Q: What does optB88-vdW give for trigonal HfSnTe₆Zr in #149?
A: The lowest zone-center optical phonon frequency (negative if imaginary) is 37.98 cm-1.

Task: estimate the GGA-PBEsol result for orthorhombic AuCuZr₂ in #25.
Answer: density of states within about 0.2 eV of the Fermi energy 1.030 states/eV per atom, average electron speed at the Fermi level 2.943 10⁵ m/s, Drude plasma energy ħω_p averaged over directions 4.397 eV and direction-averaged resistivity scaling figure of merit (ρ0λ) 9.970 10⁻¹⁶ Ω m²

Q: What does GGA-PBEsol give for hexagonal C₄Ta₃Zr in #187?
A: The ΔEf is -0.6 eV per atom.

Task: estimate the HSE06 hybrid DFT result for cubic Be₃Se₄Zn in #215 (at 10 GPa) (remark: without LO-TO splitting).
Answer: highest Γ-point phonon frequency 627 cm-1

Q: What does r2SCAN meta-GGA give for orthorhombic S₂Se₃Zn₅ in #44 (-2.4% uniaxial strain along [010])?
A: The calculated direct gap Eg,dir is 2.095 eV.
In the lab, ZnS0.4Se0.6 (alloy, F-43m) shows a band gap of 2.83 eV (film, optical transmittance).

Q: What does HSE06+D3(BJ) give for monoclinic Al₄GaInTe₆ in #8?
A: The mean atomic volume is 30 A^3/atom.

Q: What does r2SCAN meta-GGA give for rhombohedral Cu₂Ni₃ in #166 (at 8 GPa)?
A: The lowest zone-center optical phonon frequency (negative if imaginary) is 83.12 cm-1.

Task: estimate the AM05 result for W in Pm-3n (-1.5% biaxial strain in the (001) plane).
Answer: density of states within about 0.2 eV of the Fermi energy 0.308 states/eV per atom, strain energy 16.98 meV atom⁻¹ and mean in-plane normal stress in the tension-positive convention -11.79 GPa

Task: estimate the MGGAC result for cubic CGe₃Hf₄ in #221.
Answer: density of states within about 0.4 eV of the Fermi energy 0.181 states/eV per atom

Task: estimate the AM05 result for trigonal C₃Si₂Ta in #156 (+2% uniaxial strain along [0001], other dimensions held).
Answer: density of states within about 0.2 eV of the Fermi energy 0.415 states/eV per atom, strain energy 6.311 meV atom⁻¹ and stress along the uniaxial loading direction (positive for tension) 8.424 GPa

Q: What does HSE06 hybrid DFT give for hexagonal AgAuCs₂Te₂ in #187 (+0.5% uniaxial strain along [0001])?
A: The calculated bandgap energy is 0.3 eV.

Task: estimate the r²SCAN+rVV10 result for MoVTe4 in P-6m2 (-4.5% uniaxial strain along [1-100], other dimensions held).
Answer: magnetic moment per atom 0.2 Bohr magnetons per atom

Task: estimate the N12-SX result for In2TaNbO8 in P2 (+0.75% biaxial strain in the (010) plane).
Answer: calculated bandgap energy 5.1 eV

Q: What does SevenNet-0 (machine-learned potential) give for ZrNb3C4 in Pm-3m?
A: The ΔEf is -0.6 eV per atom.

Q: What does TASK give for rhombohedral Mg₄Se₅Zn in #166?
A: The CBM effective mass is 0.37 m_e.

Q: What does PBEsol+D3(BJ)-ATM give for Al2Se2ClBr in Cm (remark: without LO-TO splitting)?
A: The highest Γ-point phonon frequency is 529 cm-1.

Q: What does HSE06 hybrid DFT give for BaMg2AsSb in P3m1?
A: The calculated bandgap energy is 1.4 eV.

Task: estimate the r2SCAN meta-GGA result for triclinic Al₂Ga₂S₂SeTe₃ in #1.
Answer: mean atomic volume 28 A^3/atom

Task: estimate the GGA-PBEsol result for rhombohedral Mg₂Pb₃S₅ in #166 (+2% uniaxial strain along [1-100], other dimensions held).
Answer: lowest zone-center optical phonon frequency (negative if imaginary) 37.05 cm-1

Task: estimate the DFT-LDA result for Cs2TeBr4I2 in I4/mmm.
Answer: calculated bandgap energy 1.5 eV
In the lab, Cs2TeBr4I2 (alloy, Fm-3m) shows a band gap of 1.73 eV (300 K, UV-vis absorption).

Q: What does TASK give for cubic Se₄Tl₃V in #217 (+4.5% biaxial strain in the (111) plane, other dimensions held)?
A: The calculated bandgap energy is 2.0 eV.

Task: estimate the MN12-SX result for tetragonal Ca₃Ga₂O₆ in #139 (at 6 GPa).
Answer: calculated bandgap energy 3.6 eV

Task: estimate the DFT-LDA result for tetragonal Ge₂Si₃Sn in #119 (-3.6% uniaxial strain along [001], other dimensions held).
Answer: calculated bandgap energy 0.0 eV

Task: estimate the SevenNet-l3i5 (machine-learned potential) result for orthorhombic Ga₂SnSrZn in #44.
Answer: lowest zone-center optical phonon frequency (negative if imaginary) 43.06 cm-1